Formula	Symmetry	Case	Theory	Remark	Result	measured
LiAg₃Cl₄	I-42m, tetragonal	S incorporated on the Cl sublattice (S_Cl), 12.5% S	DFT-HSE06	-	calculated largest energy gap near the Fermi level 2.746 eV; calculated energy gap between occupied and unoccupied states 0.000 eV	-
Ca₂Ta₂O₇	C2/m, monoclinic	-	r²SCANh	-	calculated largest energy gap near the Fermi level 6.066 eV; calculated energy gap between occupied and unoccupied states 6.066 eV	-
CaV₂O₅	P2₁/m, monoclinic	Cd incorporated on the vanadium sublattice (Cd_V), 1 in 8	DFT-r2SCAN	doubtful	calculated largest energy gap near the Fermi level 0.925 eV	-
AgAlS2	R-3m	Cu substituting for Ag, 25% Cu	GW (G0W0 from r²SCAN)	-	calculated largest energy gap near the Fermi level 2.570 eV; calculated energy gap between occupied and unoccupied states 2.570 eV	undoped AgAlS2 (chalcopyrite, I-42d): band gap 3.13 eV
InTaO4	Pnc2	neutral Ta-on-In antisite, 24-atom cell	DFT (LDA)	-	calculated largest energy gap near the Fermi level 3.412 eV; calculated energy gap between occupied and unoccupied states 0.000 eV	-
δ-GaSe	P6₃mc, hexagonal	Cd incorporated on the Ga sublattice (Cd_Ga) (site 2 of 4), 12.5% Cd	PBEsol+D3(BJ)	-	calculated largest energy gap near the Fermi level 0.626 eV; calculated energy gap between occupied and unoccupied states 0.000 eV	GaSe (P63mc): band gap 3.0 eV (film, 2 layers, 77 K, scanning tunnelling spectroscopy)
Ga8NP7	R3	-	DFT-HSE06	-	calculated largest energy gap near the Fermi level 0.500 eV; calculated energy gap between occupied and unoccupied states 0.500 eV	-
NiGaAlO4	Imma	-	evGW0@r²SCAN	not the ground state	calculated largest energy gap near the Fermi level 4.163 eV; calculated energy gap between occupied and unoccupied states 4.163 eV	-
Na₄AuCoO₅	Cmcm, orthorhombic	-	DSH	-	calculated largest energy gap near the Fermi level 5.112 eV; calculated energy gap between occupied and unoccupied states 5.112 eV; maximum spin magnetic moment on a single atom 3.234 μ_B	-
KLaTi₂O₆	Amm2, orthorhombic	Se incorporated on the O sublattice (Se_O) (site 3 of 3), 1 in 24	evGW@r²SCAN	-	calculated largest energy gap near the Fermi level 4.162 eV; calculated energy gap between occupied and unoccupied states 4.162 eV	-
ordered Sn₀.₂₅Ge₀.₇₅O₂	Pmmm, orthorhombic	Si incorporated on the Ge sublattice (Si_Ge) (site 3 of 3), 1 in 9	DFT-PBEsol	-	calculated largest energy gap near the Fermi level 1.216 eV; calculated energy gap between occupied and unoccupied states 1.216 eV	-
YTaN2O	Pmc21	Zr substituting for Y (next to 6 N and 2 O), 1 in 8	DFT-r2SCAN	-	calculated largest energy gap near the Fermi level 1.863 eV; calculated energy gap between occupied and unoccupied states 0.000 eV	undoped YTaN2O (alloy, Pnma): band gap 2.1 eV (diffuse reflectance)
Hf₂ZrTiO₈	Pm, monoclinic	-	DFT-HSE06	-	calculated largest energy gap near the Fermi level 3.788 eV; calculated energy gap between occupied and unoccupied states 3.788 eV	-
CdZn2Se3	Cc	P substituting for Se (site 3 of 3), 1 in 18	DFT-HSE06	-	calculated largest energy gap near the Fermi level 1.815 eV; calculated energy gap between occupied and unoccupied states 0.000 eV	-
MgCd₂Zn₂Se₅	R3m, rhombohedral	neutral vacant Cd site (Va_Cd) (site 1 of 2), 40-atom cell	DFT-HSE06	doubtful: the run may have ended in a false, metastable or unconverged electronic or spin state	calculated largest energy gap near the Fermi level 1.907 eV; calculated energy gap between occupied and unoccupied states 0.000 eV	-
In₂V₂O₇	C2/m, monoclinic	Pb incorporated on the In sublattice (Pb_In), 25% Pb	B1WC	doubtful	calculated largest energy gap near the Fermi level 0.806 eV	-
Y₃GaS₆	Cmc2₁, orthorhombic	Ge incorporated on the Ga sublattice (Ge_Ga), 1 in 4	r²SCAN+rVV10	-	calculated largest energy gap near the Fermi level 1.288 eV; calculated energy gap between occupied and unoccupied states 0.337 eV	undoped Y3GaS6 (Cmc21): band gap 2.88 eV (powder, optical absorption edge)
rock-salt SrO	-	Ti incorporated on the Sr sublattice (Ti_Sr), 1 in 16	DFT-HSE06	-	calculated largest energy gap near the Fermi level 3.641 eV; calculated energy gap between occupied and unoccupied states 0.000 eV; net spin magnetic moment per cell 2 μ_B; maximum spin magnetic moment on a single atom 1.389 μ_B	undoped SrO (Fm-3m): band gap 5.8 eV
CoAsO₄	Pnc2, orthorhombic	neutral vacant Co site (Va_Co), 48-atom cell	DD-PBE0	doubtful	calculated largest energy gap near the Fermi level 1.113 eV	-
Ta₂WMoO₁₁	R3m, rhombohedral	Nb incorporated on the Ta sublattice (Nb_Ta) (site 2 of 2), 1 in 4	rVV10	-	calculated largest energy gap near the Fermi level 2.489 eV; calculated energy gap between occupied and unoccupied states 2.489 eV	-
CNAS (Ca₃Al₃Si₂NbO₁₄)	-	Pb incorporated on the Al sublattice (Pb_Al), 1 in 6	GW (G0W0 from r²SCAN)	doubtful	calculated largest energy gap near the Fermi level 2.417 eV	-
InAl₅As₅Sb	Cm, monoclinic	neutral Sb-on-As antisite defect (Sb_As) (site 5 of 5), 36-atom cell	DFT-HSE06	-	calculated largest energy gap near the Fermi level 1.509 eV; calculated energy gap between occupied and unoccupied states 1.509 eV	-
galena (PbS)	Fm-3m	-	DFT-HSE06	-	calculated largest energy gap near the Fermi level 0.828 eV; calculated energy gap between occupied and unoccupied states 0.828 eV	band gap 0.41 eV (cubic, 298 K)
2H-GaAs	-	Ti incorporated on the Ga sublattice (Ti_Ga), 1 in 24	DFT-HSE06	doubtful	calculated largest energy gap near the Fermi level 1.542 eV	undoped GaAs (phase not stated): band gap 1.4 eV (direct, absorption edge)
BaCu₃O₄	Cmmm, orthorhombic	-	r²SCAN+D4	-	calculated largest energy gap near the Fermi level 0.483 eV; calculated energy gap between occupied and unoccupied states 0.483 eV	-
RbNaCuP	P2₁/m, monoclinic	neutral Rb-on-Na antisite defect (Rb_Na), 32-atom cell	DFT-HSE06	-	calculated largest energy gap near the Fermi level 1.576 eV; calculated energy gap between occupied and unoccupied states 1.576 eV	-
PtS	P42/mmc	V substituting for Pt, 1 in 16	TASK	-	calculated largest energy gap near the Fermi level 0.758 eV; calculated energy gap between occupied and unoccupied states 0.758 eV	PtS (tetragonal, B17, P42/mmc): band gap 0.64 eV (polycrystal, thermal gap, p-type)
RhSbS₃	-	Ni incorporated on the Rh sublattice (Ni_Rh) in a sheet, 1 in 8	HSE06+SOC	-	calculated largest energy gap near the Fermi level 0.762 eV; maximum spin magnetic moment on a single atom 1.494 μ_B; max. abs. orbital moment on a single atom 0.155 μ_B	-
SrCF	C2/m, monoclinic	B incorporated on the C sublattice (B_C), 1 in 8	mTASK	-	calculated largest energy gap near the Fermi level 2.712 eV; calculated energy gap between occupied and unoccupied states 2.712 eV	-
trigonal GeSb₄Te₇	-	-	sX-LDA	-	calculated largest energy gap near the Fermi level 0.332 eV; calculated energy gap between occupied and unoccupied states 0.332 eV	GeSb4Te7 (amorphous): optical gap 0.5 eV (film, optical transmission)
ordered Sc₀.₅Al₀.₅N	P2/m, monoclinic	Hg incorporated on the Al sublattice (Hg_Al) (site 1 of 3), 1 in 8	r²SCAN+SOC	-	calculated largest energy gap near the Fermi level 1.182 eV; calculated energy gap between occupied and unoccupied states 0.000 eV	-
CsCrI₃	Pbcn, orthorhombic	Cl incorporated on the I sublattice (Cl_I) (site 1 of 2), 1 in 24	BLYP	-	calculated largest energy gap near the Fermi level 0.587 eV; calculated energy gap between occupied and unoccupied states 0.000 eV	-